Simulation summary

DFT-HSE06 run on K6Si2O7 (P21/c) finished: calculated largest gap near EF = 5.042 eV, calculated occupied-unoccupied gap = 5.042 eV
PBE0@PBE run on ordered In₀.₅Ga₀.₅AlO₃ (R3) finished: calculated largest gap near EF = 5.342 eV, calculated occupied-unoccupied gap = 5.342 eV
mBJ run on GeSi2N4 (Pm), S substituting for N (site 4 of 8), 1 in 16 finished: calculated largest gap near EF = 3.205 eV, calculated occupied-unoccupied gap = 0.000 eV
DFT-HSE06 run on ZrHf₂S₃Se₃, neutral selenium vacancy (next to 1 Hf and 2 Zr) in a sheet, 27-atom supercell (remark: doubtful: the k-mesh, or the interpolation on it, may be too coarse) finished: calculated largest gap near EF = 1.213 eV, calculated occupied-unoccupied gap = 0.429 eV, net spin magnetization integrated over the cell = 2 μ_B, largest atomic spin magnetic moment = 0.352 μ_B
DFT-PBE run on Cd2HgZn2S5 (Cm), Se substituting for S (site 2 of 5), 1 in 15 finished: calculated largest gap near EF = 0.643 eV, calculated occupied-unoccupied gap = 0.643 eV
PBEsol+D3(BJ) run on α-silicon nitride finished: calculated largest gap near EF = 4.519 eV, calculated occupied-unoccupied gap = 4.519 eV [expt.: optical gap 5.6 eV (powder, diffuse reflectance edge)]
DFT-PBE run on Ge₃SSeTe (Cm), neutral sulfur self-interstitial, (112̄0)-oriented, in-plane biaxial strain of -1.5%, supercell size 24 atoms finished: calculated largest gap near EF = 0.291 eV, calculated occupied-unoccupied gap = 0.291 eV
DFT-PBE run on silicon clathrate VIII, substitutional aluminum dopant (site 2 of 4), 1 out of 46 finished: calculated largest gap near EF = 1.142 eV, calculated occupied-unoccupied gap = 0.000 eV [expt.: undoped Si (phase not stated): band gap 1.12 eV (indirect, intrinsic)]
r²SCAN+rVV10 run on GeSi₂ (P3̄m1), substitutional gallium on the silicon site (next to 1 Ge and 3 Si), biaxial ε∥ = -1.2% in (0001) ({111} in cubic indices), 1/36 substitution finished: calculated largest gap near EF = 0.456 eV, calculated occupied-unoccupied gap = 0.000 eV
DFT-PBE run on Ga3AlN4 (Pmc21), Mg substituting for Al, 1 in 4 (remark: doubtful: the moment doesn't fit the electron count, so bands are partly filled on this k-mesh) finished: calculated largest gap near EF = 2.101 eV, calculated occupied-unoccupied gap = 0.000 eV [expt.: Al0.25Ga0.75N (alloy, amorphous): optical gap 4.1 eV (film, from transmission cutoff near 300 nm, UV-visible transmission)]
PBE+D3 run on Bi2InSbTe6, neutral Bi vacancy (site 2 of 2) in a sheet, 20-atom cell (remark: doubtful: the moment doesn't fit the electron count, so bands are partly filled on this k-mesh) finished: calculated largest gap near EF = 0.692 eV, calculated occupied-unoccupied gap = 0.000 eV
rev-vdW-DF2 run on GaBP₂ (R3m) finished: calculated largest gap near EF = 0.457 eV, calculated occupied-unoccupied gap = 0.457 eV
GLLB-SC run on Cd3ZnTe4 (P-43m), Se substituting for Te, 1 in 16 finished: calculated largest gap near EF = 1.311 eV, calculated occupied-unoccupied gap = 1.311 eV
DFT-PBEsol run on Au₃Rb₂KSb₂ (R3̄m), neutral gold vacancy, 32-atom supercell finished: calculated largest gap near EF = 0.481 eV, calculated occupied-unoccupied gap = 0.000 eV
DFT-PBEsol run on magnesium metasilicate (MgSiO₃) (R32), neutral oxygen vacancy (next to 2 Mg and 2 Si), 40-atom supercell finished: calculated largest gap near EF = 2.678 eV, calculated occupied-unoccupied gap = 2.678 eV [expt.: undoped MgSiO3 (enstatite, Pbca): band gap 8.8 eV (300 K, normal-incidence specular reflectance)]
DFT-PBE run on aluminum niobate (AlNbO₄) (Cmmm) finished: calculated largest gap near EF = 1.501 eV, calculated occupied-unoccupied gap = 1.501 eV